Q: What does GGA-PBEsol give for a substitutional Cl impurity at the O site in Ra2CaPtO6 (No. 225) (1 in 24) (remark: doubtful: the cell isn't fully relaxed)?
A: The substitution energy is 0.93 eV.

Task: estimate the r²SCAN result for a substitutional Zr impurity at the Ta site in TaW6Mo (No. 123) (1 in 4).
Answer: lattice constant a 4.503 Å, lattice constant c 6.376 Å, mean distance from the doped site to its 8 nearest neighbours 2.793 Å and change in volume per atom 0.499 %

Task: estimate the SevenNet-0 (machine-learned potential) result for a neutral Cu interstitial in KMnSbCl6 (P312) (27-atom cell, from the pure elements).
Answer: formation energy 0.97 eV

Q: What does r²SCAN give for the (100) surface plane of Co4Pt3 (No. 139) (6.6 Å film)?
A: The density of states within about 0.2 eV of the Fermi level is 0.858 states/eV per atom, the spin polarisation near the Fermi level is -58.55 % and the largest spin moment on one atom is 2.186 μB.

Q: What does r²SCAN give for neutral H in an interstitial position in CsClF6 (No. 148) (24-atom cell)?
A: The net spin moment of the cell is 1 μB and the largest spin moment on one atom is 0.467 μB.

Q: What does r²SCAN give for neutral antisite Ca on the Ru sublattice in CaRu2O6 (No. 162) (27-atom cell)?
A: The net spin moment of the cell is 0.000 μB.

Q: What does AM05 give for a substitutional Mo impurity at the Nb site in Nb2Ni (No. 140) (1 in 16) (remark: doubtful: it includes the strain energy of another functional's geometry)?
A: The substitution energy is 0.34 eV.

Q: What does GGA-PBEsol give for the (100) surface plane of Sr2Pd2Al (No. 43) (10.2 Å film)?
A: The density of states within about 0.2 eV of the Fermi level is 0.700 states/eV per atom.

Q: What does HSE give for the (100) surface plane of Hg2Zn3Se5 (No. 44) (8.2 Å film)?
A: The electron affinity is 4.08 eV.

Q: What does HSE give for SrPtPd2As (C2/m)?
A: The density of states within about 0.4 eV of the Fermi level is 0.366 states/eV per atom.

Task: estimate the SOGGA result for Mo substituting for Nb in NbRu3Si2 (P4/mmm) (1 in 4) (remark: doubtful: it includes the strain energy of another functional's geometry).
Answer: substitution energy 0.43 eV

Task: estimate the r²SCAN result for Au substituting for Ag in AgSnBi (F-43m) (12.5% Au).
Answer: lattice constant a 6.903 Å, mean distance from the doped site to its 8 nearest neighbours 2.974 Å and change in volume per atom -0.061 %

Q: What does r²SCAN give for Sb substituting for Se (site 3 of 3) in Cd5ZnS3Se3 (R3) (1 in 12)?
A: The net spin moment of the cell is 1 μB and the largest spin moment on one atom is 0.272 μB.

Task: estimate the r²SCAN result for the (100) surface plane of Ta8Pt (No. 139) (19.2 Å film).
Answer: mean distance to the nearest neighbour 2.801 Å, distance between the film's outermost nuclei 17.51 Å and shortest distance between two atoms 2.743 Å

Q: What does r²SCAN+SOC give for the (10-11) surface plane of Mg4Au2In (No. 166) (11.9 Å film)?
A: The work function is 3.77 eV.

Task: estimate the GGA-PBEsol result for the (100) surface plane of IrAu2Zn5 (No. 139) (6.0 Å film) (remark: doubtful: the cells may differ in a second way, such as a distortion that only some of them made, so their differences needn't come from the stated change).
Answer: surface energy 1.33 J/m²

Task: estimate the GGA-PBEsol result for Ti2Cr2CN3 (No. 166).
Answer: formation energy -1.04 eV per atom

Task: estimate the GGA-PBEsol result for the (110) surface plane of Zr4Ta2C5 (No. 12) (9.3 Å film).
Answer: calculated band gap 0.00 eV

Task: estimate the OFR2 result for Ti3Mo3PtAl (No. 146).
Answer: density of states within about 0.4 eV of the Fermi level 0.931 states/eV per atom

Task: estimate the r²SCAN+rVV10 result for a substitutional W impurity at the Ge site in pyrochlore indium digermanate (1 in 8) (remark: doubtful: it includes the strain energy of another functional's geometry).
Answer: substitution energy 0.71 eV

Q: What does DFT-LDA give for the (11-20) surface of NiCuAl2 (R3m) (8.2 Å film)?
A: The density of states within about 0.2 eV of the Fermi level is 0.575 states/eV per atom.

Q: What does r²SCAN give for a neutral Cu interstitial in Eu2O2S (P-3m1) (30-atom cell, from the pure elements)?
A: The formation energy is -0.01 eV.

Task: estimate the HSEsol result for Au2AgSn (No. 123).
Answer: density of states within about 0.4 eV of the Fermi level 0.249 states/eV per atom

Task: estimate the r²SCAN result for Zr3C2Sn MAX phase.
Answer: lattice constant a 3.370 Å and lattice constant c 20.04 Å
Experimentally, it has a = 3.358, c = 19.876 Å (polycrystal).